MS2 gives L10 CoPt [P4/mmm, No. 123] a DOS near EF (about ±0.2 eV) of 0.717 states/eV per atom, an average electron speed at the Fermi level of 5.015 10⁵ m/s, a spin polarization around the Fermi energy of -43.39 % and a largest atomic spin magnetic moment of 1.991 Bohr magnetons. In experiments on it, the ordered moment is 1.7 μB (for Co, on a powder).
r2SCAN predicts that Fe3Co2Ni [P4/mmm, No. 123] has a DOS near EF (about ±0.2 eV) of 0.827 states/eV per atom, a spin polarization around the Fermi energy of -66.43 % and a largest atomic spin magnetic moment of 3.054 Bohr magnetons.
PET-OMat-S+D3(BJ) (machine-learned potential) predicts that Ba3SSe2 [P-6m2, No. 187] has an average volume per atom of 34.9 Å^3/atom.
PBEsol predicts that a nanosheet of NbMoS4 (+1% uniaxial strain in its plane, at right angles to a shortest lattice vector) has an in-plane transverse strain of -0.254 %.
PBE+D3(BJ) predicts that InGa7Se8 [P3m1] (-3% biaxial strain in the (0001) plane) has a lattice strain perpendicular to the (0001) planes of 1.840 %.
PET-OMat-S (machine-learned potential) predicts that Pb2MgS2Se [P-3m1, No. 164] has a lowest zone-center optical phonon frequency (negative if imaginary) of 45.51 1/cm.
PBEsol gives Sn2Si3Ge5 [R3m, No. 160] a formation energy of 0.08 eV/atom.
PBEsol gives MgPbSSe [R3m, No. 160] a formation energy of -0.91 eV/atom.
PET-OMat-S (machine-learned potential) predicts that Li2TaNbO6 [R3, No. 146] (-1.5% biaxial strain in the (11-20) plane) has an average volume per atom of 10.7 Å^3/atom.
PBE gives Pb2BiTaO6 [I4/m, No. 87] an average volume per atom of 15.4 Å^3/atom.
MACE-MPA-0 (machine-learned potential) predicts that AgBiSe2 [P3m1, No. 156] has a formation energy of -0.16 eV/atom. In the lab, AgBiSe2 (P-3m1) shows a formation enthalpy of -94.1 kJ/mol (298 K, EMF).
r2SCAN predicts that cubic perovskite TlNiF3 has an average volume per atom of 13.5 Å^3/atom.
PBE+D3(BJ) gives SnPtS2Se2 [Pm] (at 2 GPa) an average volume per atom of 20.3 Å^3/atom.
PBEsol gives Au3Ag3Sn2 [P-6m2] an average volume per atom of 18.4 Å^3/atom.
LDA gives Ta2O3Se [P3m1, No. 156] an electronic DOS g(EF) of 1.345 states/eV per atom.
r2SCAN gives Ca2VO3F [P4/nmm, No. 129] a largest atomic spin magnetic moment of 1.700 Bohr magnetons.
PBEsol predicts that MgPbPAs [R3m, No. 160] has a density of 5.076 g cm⁻³, a ⟨dNN⟩ of 2.582 angstrom, a cell parameter a of 4.306 angstrom, a unit cell dimension c of 20.63 angstrom and an average distance from the Pb site to its 4 nearest neighbors of 2.696 angstrom.
PBE gives a nanosheet of Fe2PCl a magnetic moment of 1.30 μB/atom.
BLYP predicts that YScInN3 [Imm2, No. 44] has an average volume per atom of 13.6 Å^3/atom.
PBE+D3(BJ) predicts that BaSrF2Cl2 [Imma, No. 74] (-1% uniaxial strain along [010]) has a calculated band-gap energy of 5.63 eV.
PET-OMat-S (machine-learned potential) gives CoPt2Ni [Cmmm, No. 65] a lowest zone-center optical phonon frequency (negative if imaginary) of 43.00 1/cm.
PBE predicts that Zr2Ni2ZnGe [Amm2, No. 38] (-2% uniaxial strain along [010]) has an average volume per atom of 15.3 Å^3/atom.
r2SCAN gives 4H-SiC (+2% uniaxial strain along [0001]) an average volume per atom of 10.5 Å^3/atom. Experiment gives unstrained SiC (R3m) a volume of 10.33 Å³/atom (diffraction).
PBE gives FeB-type YPt (+2.4% uniaxial strain along [001], other dimensions held) a DOS near EF (about ±0.2 eV) of 0.624 states/eV per atom.